Calculated properties

[GW (G0W0@PBE)] ZnMgO₂ [P3m1, no. 156], (0001)-plane biaxial strain: +0.5%: calculated lowest direct band-gap energy E_dir = 3.397 eV [experimental value: ZnMgO2 (alloy, P63mc): band gap = 4.5 eV (film)]
[r2SCAN0] magnesium selenate [Cmcm, no. 63], lattice parameters set to MgCrO₄ values: calculated lowest direct band-gap energy E_dir = 6.277 eV
[HSE06@PBE] Sn₂Ge₂SeTe₃ [Cm, no. 8], [001] axis strained uniaxially by -1.5%: calculated lowest direct band-gap energy E_dir = 0.687 eV
[GLLB-SC] Ga6N5As [R32], at 4.5 GPa: calculated lowest direct band-gap energy E_dir = 0.999 eV
[r2SCAN meta-GGA] NbTaMgO₆ [P-42₁m, no. 113]: calculated lowest direct band-gap energy E_dir = 2.883 eV
[r2SCAN+D3(BJ)-ATM] ZnAlInO₄ [R3m, no. 160]: calculated lowest direct band-gap energy E_dir = 2.440 eV
[HSE06@PBE] W₃S₅Se, 2D sheet: calculated lowest direct band-gap energy E_dir = 2.335 eV
[PBE0] RbAu [Pm-3m]: calculated lowest direct band-gap energy E_dir = 2.268 eV
[PBE0@PBE] NbOBrI, 2D sheet, under an in-plane biaxial strain of -0.75%: calculated lowest direct band-gap energy E_dir = 2.547 eV
[HSE06@PBE] LiH₂OCl [Cmcm, no. 63], lattice parameters set to LiH₂OBr values: calculated lowest direct band-gap energy E_dir = 6.600 eV
[DFT (PBEsol)] TiCa₂GeN₄ [I-4, no. 82]: calculated lowest direct band-gap energy E_dir = 2.956 eV
[B3LYP] SnPb₅S₄Se₂ [P1, no. 1], (001)-plane biaxial strain: +1%: calculated lowest direct band-gap energy E_dir = 1.131 eV